| Compound | Space group | Case | Method | Remark | Result | expt. |
|---|---|---|---|---|---|---|
| CdAg₂P₂S₆ | C2/c | ultrathin sheet, layer count 2 | DFT (LDA) | - | calculated lowest direct bandgap 1.736 eV | bulk CdAg2P2S6 (C2/c): band gap = 2.49 eV (298 K, diffuse reflectance) |
| Cu2SiSeTe2 | Cmc21 | (010) surface, 10.5 Å film | HSEsol | - | calculated lowest direct bandgap 0.502 eV | - |
| ordered Ga₀.₈Al₀.₂Sb | I4̄ | - | hybrid DFT (HSE06) | - | calculated lowest direct bandgap 1.121 eV; reciprocal of the direction-averaged inverse hole effective mass 0.115 m_0 | Ga0.8Al0.2Sb (alloy, F-43m): band gap = 0.94 eV (300 K, cast ingot, p-type 8.6e17 to 2.8e18 cm-3, optical) |
| ordered ZnSe₀.₂Te₀.₈ (0 1 0) | Cm | thickness t = 6.4 Å | hybrid DFT (HSE06) | - | calculated lowest direct bandgap 2.743 eV | - |
| AlSr₂GeP (0 1 0) | P2₁/m | thickness t = 4.2 Å | hybrid DFT (HSE06) | - | calculated lowest direct bandgap 0.788 eV | - |
| ScKSe₂ (112̄0) | R3m | thickness t = 17.7 Å | DFT (r2SCAN) | - | calculated lowest direct bandgap 1.846 eV | - |
| AlGaAsSb (112̄0) | R3m | thickness t = 8.4 Å | DFT (PBEsol) | - | calculated lowest direct bandgap 1.141 eV | - |
| NbGaO₄ | I4₁md | - | DFT (PBEsol) | - | calculated lowest direct bandgap 1.878 eV | - |
| Pb₃MgS₄ (112̄0) | R3̄m | thickness t = 6.1 Å | DFT (PBEsol) | - | calculated lowest direct bandgap 0.297 eV | - |
| SrTe (101̄0) | P6₃/mmc | thickness t = 11.9 Å | PBEsol+D3(BJ) | - | calculated lowest direct bandgap 1.671 eV | bulk SrTe (Fm-3m): smallest direct gap = 3.6 eV (optical spectroscopy) |
| InCdSbSe | - | (112̄0) surface slab, roughly 9 angstroms thick, using the ordered phase's crystallographic axes | mTASK | - | calculated lowest direct bandgap 2.206 eV | - |
| AuBa₂P | - | (110) surface slab, slab thickness of about 8 Å, indexed in the ordered cell, P atoms nearest the surface replaced with As | TASK | - | calculated lowest direct bandgap 1.066 eV | - |
| Bi₂CaO₄ (0 0 1) | C2/m | thickness t = 12.2 Å | vdW-DF-C09 | - | calculated lowest direct bandgap 1.987 eV | - |
| AuAgCs₂Cl₂Br₄ | I4/mmm | - | hybrid DFT (HSE06) | - | calculated lowest direct bandgap 1.598 eV; reciprocal of the direction-averaged inverse hole effective mass 0.424 m_0 | - |
| Rb2AsOF5 | I4mm | - | hybrid DFT (HSE06) | - | calculated lowest direct bandgap 5.576 eV | - |
| SnPbO₃ | C2/m | - | MVS | - | calculated lowest direct bandgap 2.429 eV | SnPbO3 (Fd-3m): band gap = 2.8 eV (powder, UV-vis diffuse reflectance) |
| BaSF | C2/m | - | HSE12s | - | calculated lowest direct bandgap 3.724 eV | band gap = 2.7 eV (optical reflectance) |
| ZrYSe₃ (0 1 0) | P2₁/m | thickness t = 3.8 Å | DFT (PBEsol) | doubtful: the gap is so narrow that the bands may be crossed or inverted | calculated lowest direct bandgap 0.146 eV | - |
| AgCl | - | (001) surface slab, ~8 Å thick | hybrid DFT (HSE06) | - | calculated lowest direct bandgap 4.181 eV | - |
| LiRbO (0 1 0) | Pnma | thickness t = 8.7 Å | DFT (LDA) | - | calculated lowest direct bandgap 1.503 eV | - |
| AlIn₄P₂Sb₃ (1 0 0) | C2 | thickness t = 14.6 Å | hybrid DFT (HSE06) | - | calculated lowest direct bandgap 1.474 eV | - |
| AuSbTe (1 1 0) | C2/c | thickness t = 12.6 Å | HSE12 | - | calculated lowest direct bandgap 0.883 eV | - |
| Al₂In₃P₄As (1 0 0) | C2 | thickness t = 18.2 Å | hybrid DFT (HSE06) | - | calculated lowest direct bandgap 1.426 eV | - |
| RbKZn2P2 | P-3m1 | (11-20) surface, 10.1 Å film | HSE12 | - | calculated lowest direct bandgap 2.188 eV | - |
| LiSn3BiTe5 | R3m | (11-20) surface, 8.8 Å film | HSEsol | - | calculated lowest direct bandgap 1.106 eV | - |
| RbCsH₂Cl₄ (1 0 0) | I422 | thickness t = 7.2 Å | HISS+SOC | - | calculated lowest direct bandgap 7.025 eV | - |
| AuCs₃Ge₄ | Pmmn | - | DFT (r2SCAN) | - | calculated lowest direct bandgap 1.203 eV | - |
| Mg₃SeTe₂ | Cc | - | mTASK | - | calculated lowest direct bandgap 4.916 eV | - |
| BiLaO₄ | - | (001) surface slab, slab thickness of about 10 Å, indexed in the ordered cell, O atoms nearest the surface replaced with S | DFT (r2SCAN) | - | calculated lowest direct bandgap 0.720 eV | - |
| ZrS₂Br₂ | P1̄ | ultrathin sheet, layer count 4 | HSE06+D3(BJ) | doubtful: the cell may not be fully relaxed | calculated lowest direct bandgap 2.333 eV; reciprocal of the direction-averaged inverse hole effective mass 2.388 m_0 | - |
| Be₂MgN₂ (101̄1) | P3̄m1 | thickness t = 11.4 Å | HISS | - | calculated lowest direct bandgap 4.140 eV | - |
| CrBaO₄ (1 0 0) | Cmcm | thickness t = 7.7 Å | DFT (PBEsol) | - | calculated lowest direct bandgap 2.864 eV | bulk CrBaO4 (Pnma): band gap = 2.63 eV |